First-principles data

| Compound | Symmetry | Case | Functional | Remark | Magnetization M [μB/atom] | lab value |
|---|---|---|---|---|---|---|
| tetragonal LaEuPo₂ | P4/mmm, no. 123 | - | PBEsol | - | 1.76 | - |
| CaFe2HfO6 | R3 | - | PBEsol+SOC | not the ground state | 0.91 | - |
| cubic MnFe₂In | Fm-3m, no. 225 | - | LDA | not the ground state | 0.52 | - |
| ilmenite NiTiO₃ | - | uniaxial [1-100] strain of +3% | PBEsol | not the ground state | 0.40 | unstrained NiTiO3 (R-3): saturation moment per atom 0.446 μB (in a saturating field, 1.5 K, pulsed-field magnetisation) |